Calculated properties

1. Pd2PtCu4 [No. 166]: r²SCAN shear modulus μ 68 GPa, tensile modulus 182 GPa
2. CuIrO4 [No. 65]: r²SCAN shear modulus μ 82 GPa, tensile modulus 217 GPa
3. NaLi5Ga8Sb2Te12 [No. 1]: r²SCAN shear modulus μ 15 GPa, tensile modulus 40 GPa
4. Co5(TeO6)(TeO3)2 [No. 143]: r²SCAN+U+rVV10 shear modulus μ 33 GPa, tensile modulus 84 GPa
5. RbLa3Hf4Sb2Te2O24 [P1]: r²SCAN shear modulus μ 77 GPa, tensile modulus 197 GPa
6. Ca2MgRe3 [No. 194]: r²SCAN shear modulus μ 63 GPa, tensile modulus 162 GPa
7. Li2Al2Ta2O9 [No. 165]: r²SCAN shear modulus μ 63 GPa, tensile modulus 161 GPa
8. ZrMo3N6 [No. 193]: r²SCAN shear modulus μ 139 GPa, tensile modulus 361 GPa
9. TlBa2W2ReO12 [No. 15]: r²SCAN shear modulus μ 19 GPa, tensile modulus 49 GPa
10. Ni2In2Sn [P3m1]: r²SCAN shear modulus μ 52 GPa, tensile modulus 134 GPa
11. TaNi4Zn [F-43m]: r²SCAN shear modulus μ 96 GPa, tensile modulus 252 GPa
12. Ga2Ti4N3 [R-3m]: r²SCAN shear modulus μ 109 GPa, tensile modulus 273 GPa
13. NiPt2InSb2 [P63/mmc]: r²SCAN shear modulus μ 46 GPa, tensile modulus 124 GPa
14. La3SnN [No. 166]: r²SCAN shear modulus μ 34 GPa, tensile modulus 86 GPa
15. wurtzite zinc sulphide: r²SCAN+rVV10 shear modulus μ 35 GPa, tensile modulus 91 GPa; vs expt.: shear modulus 33.3 GPa (single crystal), Young's modulus 87.3 GPa (single crystal)
16. rh-indium(III) oxide: r²SCAN shear modulus μ 68 GPa, tensile modulus 182 GPa; vs expt.: In2O3 (phase not stated): Young's modulus 160.03 GPa (film, 298 K, crystallised by plasma bombardment at -800 V bias, on glass, 30 nm indentation depth, nanoindentation)
17. KPt4Ga3 [P4/mmm]: r²SCAN+rVV10 shear modulus μ 44 GPa, tensile modulus 116 GPa
18. Pd3Te2 [No. 63]: GGA-PBEsol shear modulus μ 29 GPa, tensile modulus 82 GPa
19. Pb2AcBr2F5 [No. 12]: r²SCAN+rVV10 shear modulus μ 23 GPa, tensile modulus 60 GPa
20. Li5Si2 [No. 166]: r²SCAN+rVV10 shear modulus μ 38 GPa, tensile modulus 87 GPa
21. CuGa2O3(OH) [No. 14]: r²SCAN+D4 shear modulus μ 59 GPa, tensile modulus 155 GPa
22. PtGeS [Pca21]: r²SCAN shear modulus μ 86 GPa, tensile modulus 217 GPa
23. SrB2O3F2 [No. 157]: r²SCAN shear modulus μ 70 GPa, tensile modulus 169 GPa
24. Cs9AsTe3 [P2/m]: r²SCAN+rVV10 shear modulus μ 5 GPa, tensile modulus 12 GPa